First-principles data

compound	space group	case	functional	remark	computed E_gap [eV]	expt.
3C-silicon carbide	F-43m	-	HSE06+D3	-	2.21	band gap = 2.3 eV (3C, indirect)
cubic perovskite cesium calcium chloride	-	-	r2SCANh	-	6.87	-
RhSb3 (rhodium triantimonide)	Im-3	on the r2SCAN structure	GLLB-SC	-	0.00	-
DyNiSb	F-43m	-	DFT-PBEsol	4f levels left out	0.33	band gap = 0.13 eV (quoted experiment)
BaMgF4 (barium magnesium fluoride)	Cmc21	-	DFT-HSE06	-	9.16	optical gap = 9.5 eV (absorption onset from transmission and excitation spectra)
Cs2Cd3Te4	Ibam	on the r2SCAN+rVV10 structure	LAK	-	2.36	band gap = 2.45 eV (single crystal, direct, undoped)
scheelite lithium yttrium fluoride	-	-	DFT-PBE	-	7.92	band gap = 10.48 eV
pyrite-type manganese disulfide	-	-	PBE0	-	3.07	band gap = 2.0 eV (approximate value quoted from Zhou et al.)
Hg3AsS4Cl	P63mc	on the r2SCAN structure	G0W0@r2SCAN	-	2.68	optical gap = 2.41 eV (taken as an indirect gap, at room temperature, from a Tauc plot of absorption, on a single crystal)
Th3N4	R-3m	-	r2SCAN0	-	3.36	band gap = 1.7 eV
calcite-type ferric borate	-	-	PBE0	-	4.45	-
Cu4O3	I41/amd	on the r2SCAN structure	B3LYP	-	2.63	Cu4O3 (I41/amd): optical gap = 1.37 eV (the onset of strong absorption, above a weaker tail, at room temperature, by optical absorption, on a film)